DFT results

When Fe<sub>5</sub>Co<sub>2</sub>Ni<sub>5</sub> in C2/m ([010], [001] shear strain component = +2.25%) is calculated with hybrid DFT (HSE06), the magnetic moment is 1.88 Bohr magnetons per atom.
When MnCoPd<sub>2</sub>Ni<sub>8</sub> in P-1 is calculated with DFT-PBEsol, the magnetic moment is 0.89 Bohr magnetons per atom.
We ran DFT-PBEsol on MnTiSb<sub>2</sub> in P-3m1 (up-up-down magnetic order) and found that its magnetic moment is 0.28 Bohr magnetons per atom.
When cubic double perovskite Sr<sub>2</sub>CrNbO<sub>6</sub> (collinear AFM, moments changing sign from one (111) plane to the next) is calculated with mTASK, the magnetic moment is 0.00 Bohr magnetons per atom.
We ran hybrid DFT (HSE06) on La2MnCo3P4 in P-4m2 (on the lattice of La2MnIr3P4) and found that its magnetic moment is 0.62 Bohr magnetons per atom.
When SmAsO4 in I41/a is calculated with r2SCAN-L, the magnetic moment is 0.83 Bohr magnetons per atom.
As measured, LuFe2O4 (R-3m) has a saturation moment per atom of 0.4143 μB (charge-ordered layered rhombohedral-derived, magnetisation). We ran DFT (r2SCAN) on LuFe2O4 in R-3m and found that its magnetic moment is 1.29 Bohr magnetons per atom.
When NbMoRuCo in F-43m (+2.4% axial strain in the [111] direction) is calculated with AM05, the magnetic moment is 0.09 Bohr magnetons per atom.
When Fe<sub>7</sub>InN<sub>2</sub> in Fm-3m is calculated with MS-PBEl, the magnetic moment is 1.62 Bohr magnetons per atom.
We ran WC on Cr<sub>2</sub>O<sub>3</sub> in Immm (spiral order, spins rotating in 120° steps) and found that its magnetic moment is 0.00 Bohr magnetons per atom.
When RbTiBr3 in P63/mmc (-2.4% biaxial strain in the (11-20) plane, other dimensions held) is calculated with DFT-PBEsol, the magnetic moment is 0.27 Bohr magnetons per atom.
When TiPt2Al4 in R-3m (-1.5% biaxial strain in the (11-20) plane) is calculated with DFT (r2SCAN), the magnetic moment is 0.13 Bohr magnetons per atom.